Relaxed structures from a DFT study of Ta on Al's site in AlAs (F-43m)

They can include metastable forms, forms that only their symmetry keeps from distorting, and reference structures, such as a clean host or a free molecule. Many lattices were held, and may come from another functional.

A supercell with the defect (31 Al, 32 As and 1 Ta atoms, charge +2), relaxed in r2SCAN:
64
Lattice="0 11.3537 0 -11.3537 0 0 0 0 11.3537" pbc="T T T"
Al -2.88 2.878 0.047
Al -5.677 5.676 0
Al 0 5.675 0.001
Al -8.475 8.473 0.046
Al -5.677 11.352 0.001
Ta 0 11.353 0.001
As -9.922 1.431 1.433
As -4.272 1.418 1.42
As -7.095 4.258 1.427
As -1.42 4.27 1.42
As -9.935 7.081 1.42
As -4.26 7.093 1.427
As -7.083 9.933 1.42
As -1.433 9.92 1.433
Al -5.677 2.844 2.846
Al -8.508 5.675 2.846
Al -2.846 5.675 2.846
Al -5.677 8.507 2.846
Al -2.88 0.045 2.88
Al -0.047 2.878 2.88
Al -11.308 8.473 2.88
Al -8.475 11.306 2.88
As -7.095 1.425 4.26
As -1.42 1.418 4.272
As -9.928 4.258 4.26
As -4.26 4.258 4.26
As -7.094 7.092 4.26
As -1.427 7.093 4.26
As -9.935 9.933 4.272
As -4.26 9.926 4.26
Al -5.677 -0.001 5.677
Al -8.509 2.844 5.678
Al -2.846 2.844 5.677
Al -5.677 5.675 5.677
Al 0 5.676 5.677
Al -8.508 8.507 5.677
Al -2.846 8.507 5.677
Al 0 11.352 5.677
As -9.935 1.418 7.083
As -4.26 1.425 7.095
As -7.094 4.258 7.095
As -1.427 4.258 7.095
As -9.927 7.093 7.095
As -4.26 7.092 7.095
As -7.095 9.926 7.095
As -1.42 9.933 7.083
Al -8.475 0.044 8.475
Al -5.677 2.844 8.509
Al -11.308 2.878 8.475
Al -8.508 5.675 8.509
Al -2.846 5.675 8.509
Al -5.677 8.507 8.508
Al -0.046 8.473 8.475
Al -2.88 11.306 8.475
As -7.083 1.418 9.935
As -1.433 1.431 9.922
As -9.935 4.27 9.935
As -4.26 4.258 9.928
As -7.095 7.093 9.928
As -1.42 7.081 9.935
As -9.922 9.92 9.922
As -4.272 9.933 9.935
Al -8.475 2.878 11.308
Al -2.879 8.473 11.308

A supercell with the defect (107 Al, 108 As and 1 Ta atoms, charge +2), relaxed in r2SCAN:
216
Lattice="0 17.0306 0 -17.0306 0 0 0 0 17.0306" pbc="T T T"
Al -11.328 0 0
Al -5.703 0 0
Al -8.515 2.844 0
Al -5.683 5.683 0.006
Al 0.001 5.702 0
Al -14.187 8.515 0
Al -8.515 8.516 0
Al -2.843 8.515 0
Al -11.348 11.348 0.006
Al 0 11.328 0
Al -8.516 14.187 0
Al -2.885 2.884 0.05
Al -14.146 14.145 0.05
As -15.598 1.433 1.437
As -9.928 1.421 1.421
As -4.279 1.419 1.421
As -12.77 4.261 1.427
As -7.099 4.261 1.419
As -1.42 4.279 1.42
As -15.609 7.102 1.421
As -9.935 7.096 1.42
As -4.261 7.099 1.419
As -12.77 9.931 1.419
As -7.095 9.935 1.42
As -1.422 9.928 1.422
As -15.611 12.751 1.421
As -9.932 12.77 1.419
As -4.26 12.771 1.428
As -12.752 15.611 1.42
As -7.103 15.609 1.422
As -1.426 15.604 1.426
Al -8.516 0 2.843
Al -11.342 2.839 2.838
Al -14.192 5.688 2.838
Al -8.517 5.681 2.841
Al -11.35 8.514 2.841
Al -5.681 8.517 2.842
Al 0 8.515 2.843
Al -8.514 11.35 2.842
Al -2.839 11.342 2.839
Al -5.688 14.192 2.839
Al -2.883 0.049 2.883
Al -5.694 2.852 2.852
Al -0.05 2.884 2.885
Al -2.852 5.694 2.852
Al -14.179 11.337 2.852
Al -16.982 14.147 2.883
Al -11.337 14.178 2.852
Al -14.146 16.98 2.885
As -12.77 1.427 4.261
As -7.1 1.419 4.261
As -1.421 1.419 4.279
As -15.603 4.261 4.261
As -9.935 4.259 4.259
As -4.261 4.26 4.261
As -12.772 7.096 4.259
As -7.098 7.097 4.259
As -1.419 7.099 4.261
As -15.612 9.931 4.261
As -9.934 9.933 4.259
As -4.259 9.934 4.259
As -12.77 12.77 4.261
As -7.096 12.771 4.259
As -1.428 12.771 4.26
As -15.611 15.61 4.279
As -9.932 15.611 4.261
As -4.26 15.603 4.26
Al -5.682 0.006 5.682
Al 0 0 5.703
Al -14.192 2.839 5.688
Al -8.516 2.842 5.68
Al -2.852 2.852 5.694
Al -11.352 5.679 5.679
Al -5.682 5.682 5.682
Al -0.006 5.683 5.683
Al -14.189 8.514 5.68
Al -8.515 8.515 5.679
Al -2.842 8.517 5.681
Al -17.024 11.348 5.682
Al -11.349 11.349 5.682
Al -5.679 11.351 5.679
Al -14.179 14.178 5.694
Al -8.514 14.189 5.681
Al -2.839 14.192 5.688
Al -11.348 17.024 5.683
As -15.61 1.421 7.102
As -9.935 1.421 7.096
As -4.261 1.419 7.1
As -12.772 4.259 7.096
As -7.097 4.259 7.097
As -1.419 4.261 7.099
As -15.61 7.096 7.096
As -9.935 7.096 7.096
As -4.259 7.097 7.098
As -12.772 9.933 7.097
As -7.097 9.934 7.097
As -1.42 9.935 7.095
As -15.612 12.77 7.1
As -9.934 12.772 7.098
As -4.259 12.771 7.096
As -12.77 15.611 7.099
As -7.095 15.611 7.095
As -1.422 15.609 7.103
Al -14.187 0 8.515
Al -8.515 0 8.515
Al -2.843 0 8.516
Al -11.35 2.842 8.514
Al -5.68 2.842 8.516
Al 0 2.844 8.515
Al -14.188 5.681 8.514
Al -8.515 5.68 8.515
Al -2.841 5.681 8.517
Al -11.351 8.516 8.515
Al -5.679 8.515 8.515
Al 0 8.516 8.515
Al -2.842 11.35 8.514
Al -14.189 11.35 8.516
Al -8.515 11.351 8.515
Al -11.35 14.189 8.517
Al -5.681 14.189 8.514
Al 0 14.187 8.516
As -12.77 1.42 9.931
As -7.096 1.421 9.935
As -1.421 1.421 9.928
As -15.611 4.261 9.931
As -9.933 4.259 9.933
As -4.259 4.259 9.935
As -12.772 7.097 9.933
As -7.096 7.096 9.935
As -1.42 7.096 9.935
As -15.61 9.935 9.935
As -9.935 9.934 9.935
As -4.259 9.933 9.934
As -12.772 12.772 9.935
As -7.098 12.772 9.934
As -1.419 12.77 9.932
As -15.609 15.61 9.928
As -9.935 15.611 9.935
As -4.261 15.611 9.932
Al -11.347 0.007 11.347
Al 0.001 0 11.328
Al -8.514 2.842 11.35
Al -2.838 2.839 11.342
Al -14.178 2.852 11.337
Al -17.024 5.683 11.348
Al -11.348 5.682 11.348
Al -14.188 8.517 11.35
Al -2.841 8.514 11.35
Al -5.682 11.349 11.349
Al -0.006 11.348 11.348
Al -14.192 14.192 11.342
Al -8.517 14.189 11.35
Al -2.852 14.178 11.337
Al -5.683 17.024 11.348
Al -5.679 5.679 11.352
Al -8.515 8.516 11.351
Al -11.352 11.352 11.352
As -15.61 1.42 12.752
As -9.931 1.42 12.77
As -4.261 1.427 12.77
As -12.77 4.261 12.77
As -7.096 4.259 12.772
As -1.427 4.261 12.77
As -15.611 7.099 12.77
As -9.933 7.097 12.772
As -4.259 7.096 12.772
As -12.772 9.935 12.772
As -7.097 9.933 12.772
As -1.419 9.931 12.77
As -15.603 12.77 12.77
As -9.935 12.772 12.772
As -4.261 12.77 12.77
As -12.77 15.604 12.77
As -7.099 15.611 12.77
As -1.42 15.611 12.752
Al -14.147 0.049 14.147
Al -16.982 2.884 14.147
Al -0.05 14.145 14.146
Al -2.885 16.98 14.146
Al -8.515 0 14.187
Al -5.688 2.839 14.192
Al -11.337 2.852 14.178
Al -14.178 5.694 14.178
Al -8.514 5.681 14.188
Al -2.838 5.688 14.192
Al -11.35 8.517 14.188
Al -5.68 8.514 14.189
Al 0 8.515 14.187
Al -14.192 11.342 14.192
Al -2.852 11.337 14.179
Al -8.516 11.35 14.189
Al -11.342 14.192 14.192
Al -5.694 14.178 14.179
As -12.752 1.42 15.61
As -7.102 1.421 15.61
As -1.437 1.432 15.598
As -15.61 4.278 15.61
As -9.931 4.261 15.611
As -4.261 4.261 15.603
As -12.77 7.099 15.611
As -7.096 7.096 15.61
As -1.421 7.102 15.61
As -15.61 9.928 15.61
As -9.935 9.935 15.61
As -4.261 9.931 15.612
As -12.77 12.77 15.603
As -7.1 12.77 15.612
As -1.421 12.751 15.611
As -15.598 15.594 15.598
As -9.928 15.61 15.609
As -4.279 15.61 15.611
Ta -17.026 0.005 17.026
Al -14.147 2.884 16.982
Al -11.347 5.683 17.024
Al -5.682 11.348 17.024
Al -2.883 14.147 16.982

A supercell with the defect (31 Al, 32 As and 1 Ta atoms, charge +2), relaxed in HSE06 with r2SCAN's correction to the forces for the k-mesh:
64
Lattice="0 11.3524 0 -11.3524 0 0 0 0 11.3524" pbc="T T T"
Al -5.676 0 0
Ta 0.001 0.001 -0.001
Al -2.879 2.88 0.049
Al -5.676 5.677 -0.001
Al 0.001 5.677 0
Al -8.473 8.474 0.048
As -9.923 1.43 1.431
As -4.272 1.419 1.42
As -7.095 4.258 1.426
As -1.42 4.272 1.42
As -9.934 7.08 1.42
As -4.259 7.094 1.426
As -7.081 9.932 1.42
As -1.431 9.921 1.431
Al -5.676 2.846 2.845
Al -8.506 5.676 2.845
Al -2.845 5.678 2.845
Al -5.675 8.507 2.845
Al -2.878 0.048 2.878
Al -0.049 2.88 2.879
Al -11.304 8.474 2.878
Al -8.473 11.304 2.879
As -7.095 1.426 4.259
As -1.42 1.419 4.272
As -9.927 4.258 4.259
As -4.26 4.259 4.26
As -7.094 7.093 4.26
As -1.426 7.094 4.259
As -9.934 9.932 4.272
As -4.259 9.926 4.259
Al -5.676 0.001 5.676
Al 0 0 5.676
Al -8.507 2.846 5.675
Al -2.845 2.846 5.676
Al -5.676 5.677 5.676
Al 0 5.677 5.675
Al -8.506 8.507 5.676
Al -2.845 8.507 5.675
As -9.934 1.419 7.082
As -4.259 1.426 7.095
As -7.094 4.259 7.094
As -1.426 4.258 7.095
As -9.927 7.094 7.095
As -4.26 7.093 7.094
As -7.095 9.926 7.095
As -1.42 9.932 7.081
Al -8.473 0.048 8.473
Al -5.675 2.846 8.507
Al -11.304 2.88 8.473
Al -8.507 5.677 8.506
Al -2.845 5.676 8.506
Al -5.676 8.507 8.506
Al -0.048 8.474 8.473
Al -2.879 11.304 8.473
As -7.082 1.419 9.934
As -1.431 1.43 9.923
As -9.934 4.271 9.934
As -4.259 4.258 9.927
As -7.095 7.094 9.927
As -1.42 7.08 9.934
As -9.923 9.921 9.923
As -4.272 9.932 9.934
Al -8.473 2.88 11.304
Al -2.878 8.474 11.304

A supercell with the defect (31 Al, 32 As and 1 Ta atoms, charge +2), relaxed in PBEsol with r2SCAN's correction to the forces for the k-mesh:
64
Lattice="0 11.3638 0 -11.3638 0 0 0 0 11.3638" pbc="T T T"
Al -2.878 2.879 0.045
Al -5.682 5.682 0
Al -8.484 8.485 0.045
As -9.935 1.429 1.431
As -4.276 1.419 1.421
As -7.101 4.262 1.429
As -1.42 4.276 1.42
As -9.945 7.088 1.421
As -4.263 7.101 1.429
As -7.088 9.944 1.42
As -1.426 9.938 1.426
Al -5.681 2.848 2.848
Al -8.516 5.683 2.848
Al -2.848 5.68 2.848
Al -5.683 8.516 2.848
Al -2.879 0.045 2.879
Al -0.045 2.879 2.878
Al -11.319 8.485 2.879
Al -8.484 11.319 2.878
As -7.102 1.428 4.263
As -1.421 1.419 4.276
As -9.937 4.262 4.263
As -4.265 4.262 4.265
As -7.101 7.099 4.265
As -1.43 7.101 4.263
As -9.945 9.943 4.276
As -4.263 9.935 4.263
Al -11.362 0.001 5.681
Al -5.682 0.001 5.682
Al -8.515 2.849 5.682
Al -2.848 2.848 5.681
Al -5.682 5.682 5.682
Al 0 5.682 5.682
Al -8.516 8.516 5.681
Al -2.848 8.516 5.684
As -9.944 1.42 7.089
As -4.263 1.428 7.102
As -7.1 4.263 7.1
As -1.429 4.262 7.102
As -9.936 7.1 7.101
As -4.265 7.099 7.101
As -7.101 9.934 7.101
As -1.42 9.944 7.088
Al -8.484 0.045 8.484
Al -5.682 2.849 8.515
Al -11.319 2.879 8.484
Al -8.515 5.682 8.515
Al -2.848 5.683 8.516
Al -5.681 8.516 8.516
Al -0.045 8.485 8.484
Al -2.878 11.319 8.484
As -7.089 1.42 9.944
As -1.431 1.429 9.935
As -9.944 4.275 9.944
As -4.263 4.262 9.937
As -7.101 7.101 9.936
As -1.421 7.088 9.945
As -9.935 9.933 9.935
As -4.276 9.943 9.945
Al -8.484 2.879 11.319
Al -2.878 8.485 11.319
Ta -11.361 0.003 11.361
Al -5.681 0.001 11.362
Al -11.362 5.683 11.362
